| crystal | symmetry | case | theory | remark | result | lab value |
|---|---|---|---|---|---|---|
| Ba₄Zr₃TiO₁₂ | P4/mmm | - | HSE06 with spin-orbit coupling where it matters, over all directions | - | electron effective mass 0.75 m_e | - |
| CsLaZnTe3 | Cmcm | - | r2SCAN | - | bulk elastic modulus 18 GPa | - |
| Na₈UO₆ | R-3 | - | r2SCAN | - | volume 14 Å³ per atom | - |
| Mg₇HgCd₁₆Zn₈O₃₂ | C2/m | - | r2SCANh | - | net magnetic moment μ 0.0 Bohr magnetons per atom | - |
| SrHf(AsO₄)₂(201) slab | C2/m | - | r2SCAN | - | surface formation energy 0.8 J/m2 | - |
| Cs₂ZnSnS₄(013) slab | Fddd | - | r2SCAN+rVV10 | - | surface formation energy 0.2 J/m2 | - |
| Al7As4PS3 | Pmc21 | (310) surface | r2SCAN+rVV10 | - | surface formation energy 0.8 J/m2 | - |
| ZrPd₆Zn(201) slab | P4/mmm | - | r2SCAN | - | surface formation energy 1.6 J/m2 | - |
| Tl₅Cu₄Sc₁₀S₂₀ | P2/m | - | r2SCAN+rVV10 | - | E_form -1.6 eV/atom | - |
| PbLa₇GaAl₇O₂₄ | P1 | - | r2SCANh | - | calculated energy band gap 1.8 eV | - |
| MgAlTaWN₄(110) slab | Pmn2₁ | - | r2SCAN | - | surface formation energy 2.5 J/m2 | - |
| AsP₁₄S₂ | Pc | - | r2SCAN+rVV10 | - | bulk elastic modulus 30 GPa | - |
| Ge4Te3S | P2/c | - | r2SCAN+rVV10 | - | net magnetic moment μ 0.0 Bohr magnetons per atom | - |
| NaAgGa₂O₄(001) slab | P2₁ | - | r2SCAN | - | surface formation energy 1.1 J/m2 | - |
| AgZn2GaTe4 | I-42m | - | r2SCAN+rVV10 | - | shear elastic modulus 21 GPa; Young's modulus of elasticity 56 GPa | - |
| Ti₂CN(001) slab | Pmma | - | the study of adsorption in BEEF-vdW (on RPBE's structures) | - | standard deviation of the hydrogen adsorption energy over the BEEF-vdW ensemble 0.14 eV | - |
| Sc₃Hf₂TiC₄ | P-3m1 | - | r2SCAN | - | net magnetic moment μ 0.0 Bohr magnetons per atom | - |
| B2 lithium auride(110) slab | - | - | RPBE | on (110), next to Au and Li | activation barrier Ea for dissociating gaseous H₂ on the surface, calculated with the RPBE functional 0.70 eV; RPBE transition-state energy for H₂ dissociation 0.70 eV | - |
| Ga₇AlP₈ | F-43m | vanadium-for-Ga substitution | derived from HSE06, and from the study of a defect (r2SCAN, against HSE06's band edges) | - | energy separation between the vanadium acceptor level and the closer band edge 0.48 eV | - |
| Tm₆CuSb₂ | P-62m | - | r2SCAN | - | shear elastic modulus 38 GPa; Young's modulus of elasticity 96 GPa | - |
| Ir₂Te₃Se₃(13-41) slab | R-3 | - | r2SCAN+rVV10 | - | surface formation energy 0.2 J/m2 | - |
| CaMo3Se4 | P-1 | - | r2SCAN | - | bulk elastic modulus 47 GPa | - |
| NiPb(001) slab | P4/nmm | no spin | r2SCAN | - | surface formation energy 0.2 J/m2 | - |
| MgRhSi | Pnma | - | r2SCAN | - | D_calc 5.62 g/cm^3; energy above the convex hull of competing phases -67 meV per atom; cohesion energy 4.69 eV/atom; DOS at the Fermi level 0.37 per eV per atom | - |
| CsKPd | Pnma | - | r2SCAN | - | volume 39 Å³ per atom | - |
| NaNbS₂ | P6₃/mmc | - | r2SCAN | - | net magnetic moment μ 0.0 Bohr magnetons per atom | - |
| GaAlTe2 | Cm | - | r2SCAN+rVV10 | - | D_calc 4.71 g/cm^3; energy above the convex hull of competing phases -3 meV per atom; cohesion energy 3.39 eV/atom | - |
| Ag₇Ga₈RuTe₄S₁₂ | P1 | - | r2SCAN | - | net magnetic moment μ 0.0 Bohr magnetons per atom | - |
| Ir₃Si₅ | P2₁/c | - | r2SCAN | - | volume 15 Å³ per atom | - |
| BiScO2 | R-3m | - | r2SCAN | - | net magnetic moment μ 0.0 Bohr magnetons per atom | - |
| indium(II) sulfide | I4/mcm | - | HSEsol | - | volume 24 Å³ per atom | InS (Pnnm): volume = 23.29 Å³/atom (diffraction) |
| RbTlIn₂Te₄ | P4/mcc | - | the study of doping limits (r2SCAN+rVV10, against HSE06's band edges) | - | p-type doping limit relative to the valence band maximum -0.05 eV; CBM energy minus n-type Fermi-level pinning energy 0.17 eV | - |